First-principles data

TaNb2Au6Ga3 (Cmmm); DFT-PBEsol (remark: without LO-TO splitting); highest phonon wavenumber at q = 0 (without LO–TO splitting) 198 cm^-1
CdSe (R3m), -3% [1-100] uniaxial strain; hybrid DFT (HSE06) (remark: without LO-TO splitting); highest phonon wavenumber at q = 0 (without LO–TO splitting) 201 cm^-1
PtTeCl2 (P21/m); r2SCAN+rVV10 (remark: without LO-TO splitting); highest phonon wavenumber at q = 0 (without LO–TO splitting) 280 cm^-1
beta1-Cu3Al (Fm-3m), +0.75% uniaxial strain along [111]; DFT-PBEsol (remark: without LO-TO splitting); highest phonon wavenumber at q = 0 (without LO–TO splitting) 299 cm^-1
Ga2Al2N3As (Cmm2); hybrid DFT (HSE06) (remark: without LO-TO splitting); highest phonon wavenumber at q = 0 (without LO–TO splitting) 589 cm^-1
VNi2Ga (P4/mmm); DFT-PBEsol (remark: without LO-TO splitting); highest phonon wavenumber at q = 0 (without LO–TO splitting) 283 cm^-1
MgGeP2 (I-42d); DFT-PBEsol (remark: without LO-TO splitting); highest phonon wavenumber at q = 0 (without LO–TO splitting) 381 cm^-1
Mg2Cu3P (R-3m); DFT-PBEsol (remark: without LO-TO splitting); highest phonon wavenumber at q = 0 (without LO–TO splitting) 336 cm^-1
CdGaAlSe3Te (P1), on the lattice of CdInAlSe3Te; DFT-PBEsol (remark: without LO-TO splitting); highest phonon wavenumber at q = 0 (without LO–TO splitting) 345 cm^-1
Ti4Ta4SiGe3 (Amm2), +2.4% biaxial strain in (100), no Poisson relaxation; DFT-PBEsol (remark: without LO-TO splitting); highest phonon wavenumber at q = 0 (without LO–TO splitting) 336 cm^-1
Sn3Se4Te2 (P-3m1); rev-vdW-DF2 (remark: without LO-TO splitting); highest phonon wavenumber at q = 0 (without LO–TO splitting) 213 cm^-1
CdSn2Se2Te (P3m1), +1.5% biaxial strain parallel to (0001); DFT-PBEsol (remark: without LO-TO splitting); highest phonon wavenumber at q = 0 (without LO–TO splitting) 144 cm^-1
Ca4PbTe5 (I4/mmm), +1.8% [100]/[001] shear strain; PET-OMAD-S (machine-learned potential) (remark: without LO-TO splitting); highest phonon wavenumber at q = 0 (without LO–TO splitting) 187 cm^-1
Ca2RhNiZn (Imm2); hybrid DFT (HSE06) (remark: without LO-TO splitting); highest phonon wavenumber at q = 0 (without LO–TO splitting) 210 cm^-1
Ta8Cu (I4/mmm); DFT-PBEsol (remark: without LO-TO splitting); highest phonon wavenumber at q = 0 (without LO–TO splitting) 170 cm^-1
Tl2Ga2Se3Te (R3m), +2.4% biaxial strain parallel to (0001); PET-OMat-S+D3(BJ) (machine-learned potential) (remark: without LO-TO splitting); highest phonon wavenumber at q = 0 (without LO–TO splitting) 266 cm^-1
Cd3ZnS3Te (P3m1); PET-OMAD-S (machine-learned potential) (remark: without LO-TO splitting); highest phonon wavenumber at q = 0 (without LO–TO splitting) 316 cm^-1
L12 CrPd3 (Pm-3m), +4.5% shear strain between [110] and [001]; hybrid DFT (HSE06) (remark: not the ground state; without LO-TO splitting); highest phonon wavenumber at q = 0 (without LO–TO splitting) 229 cm^-1
BaAu2GaGe (I-4m2), -2.25% biaxial strain in (110), no Poisson relaxation; hybrid DFT (HSE06) (remark: without LO-TO splitting); highest phonon wavenumber at q = 0 (without LO–TO splitting) 183 cm^-1
NbW4Mo (C2/m), at 6 gigapascals; hybrid DFT (HSE06) (remark: without LO-TO splitting); highest phonon wavenumber at q = 0 (without LO–TO splitting) 289 cm^-1
In2GaAl3P6 (C222); DFT (r2SCAN) (remark: without LO-TO splitting); highest phonon wavenumber at q = 0 (without LO–TO splitting) 436 cm^-1
1T-VTe2 (P-3m1), -4.5% biaxial strain in the (0001) plane, other dimensions held; rVV10 (remark: without LO-TO splitting); highest phonon wavenumber at q = 0 (without LO–TO splitting) 280 cm^-1
scrutinyite-type SnO2; DFT-PBEsol (remark: without LO-TO splitting); highest phonon wavenumber at q = 0 (without LO–TO splitting) 713 cm^-1; vs expt.: SnO2 (rutile, P42/mnm): highest zone-centre phonon 776 cm⁻¹ (single crystal, B2g, Raman)
Na2TaBiO6 (R3), at 4 gigapascals; DFT (r2SCAN) (remark: without LO-TO splitting); highest phonon wavenumber at q = 0 (without LO–TO splitting) 852 cm^-1
GaAl4N5 (Immm), at 3 gigapascals; DFT (r2SCAN) (remark: without LO-TO splitting); highest phonon wavenumber at q = 0 (without LO–TO splitting) 812 cm^-1
K2NaZnF6 (Fm-3m); hybrid DFT (HSE06) (remark: without LO-TO splitting); highest phonon wavenumber at q = 0 (without LO–TO splitting) 463 cm^-1
stannite Cu2ZnSnS4, +1.5% [100] uniaxial strain; DFT (r2SCAN) (remark: without LO-TO splitting); highest phonon wavenumber at q = 0 (without LO–TO splitting) 347 cm^-1; vs expt.: unstrained Cu2ZnSnS4 (I-4): highest zone-centre phonon 352 cm⁻¹ (single crystal, polarised Raman scattering)
SrGa3Al4 (P4/mmm); PET-OMat-S (machine-learned potential) (remark: without LO-TO splitting); highest phonon wavenumber at q = 0 (without LO–TO splitting) 304 cm^-1
Ga2TeS (P63mc); HSE06+D3 (remark: without LO-TO splitting); highest phonon wavenumber at q = 0 (without LO–TO splitting) 317 cm^-1
CaPbHf2O6 (Imm2), +1% biaxial strain parallel to (100); DFT-PBEsol (remark: without LO-TO splitting); highest phonon wavenumber at q = 0 (without LO–TO splitting) 780 cm^-1
CdMgSe2 (Pmc21); DFT-PBEsol (remark: without LO-TO splitting); highest phonon wavenumber at q = 0 (without LO–TO splitting) 282 cm^-1
Sc2InGa3N6 (P-3m1); DFT-PBEsol (remark: without LO-TO splitting); highest phonon wavenumber at q = 0 (without LO–TO splitting) 655 cm^-1